rhombohedral Ca3SiO5 (R3m), -3.6% biaxial strain in the (10-10) plane, other dimensions held / DD-RSH-CAM / calculated minimum direct band gap: 6.774 eV
rhombohedral Ba₄SSe₃ (R-3m) / r2SCAN+D4 / formation energy from the elements: -2.41 eV per atom
monoclinic Hf₂ZrS₂TeSe₃ (Cm) / rVV10 / average volume per atom: 26.2 A^3/atom
rhombohedral In₂Ga₃P₂As₃ (R3m) / PET-OMAD-S (machine-learned potential) / formation energy from the elements: -0.25 eV per atom
monoclinic LuScIn₄S₈ (C2/m), -3% biaxial (010) strain at constant perpendicular cell length / HSE06 / calculated band gap: 0.00 eV
CoPt2Fe2 (I4mm) / PBEsol / vt (polycrystal): 2.525 km/s / Debye temperature ΘD from the average sound velocity: 359.6 K
cubic MgZn₃S₄ (P-43m) / GW (G₀W₀@HSE06) / calculated minimum direct band gap: 4.142 eV [experiment: Zn0.75Mg0.25S (alloy, P63mc): band gap = 3.95 eV (film, 300 K, optical transmission)]
tetragonal Ca₂Mg₃La (P4/mmm) / PBEsol / intrinsic resistivity at 300 K: 63.9 μΩ cm
orthorhombic CuSiO₃ (Pmma), (001) biaxial strain, ε = +0.5% / r2SCAN+D3(BJ) (remark: not the ground state; without LO-TO splitting) / top zone-centre optical mode: 1094 cm-1
TiCrN2 (C2/m) / PBEsol / DOS within ~0.4 eV of EF: 0.413 states/eV per atom / electron spin polarization in an energy window around EF: -3.27 % / largest on-site spin moment: 1.999 Bohr magnetons
MgCdO2 (R-3m), +2.4% biaxial strain in the (0001) plane, other dimensions held / HSE06 / calculated minimum direct band gap: 3.156 eV
rhombohedral NiSnF₆ (R-3), -1% uniaxial strain parallel to [0001] / vdW-DF-C09 (remark: doubtful: it relaxed to a cell whose proportions differ from the given one's by over 8%) / magnetic moment: 0.25 μB per atom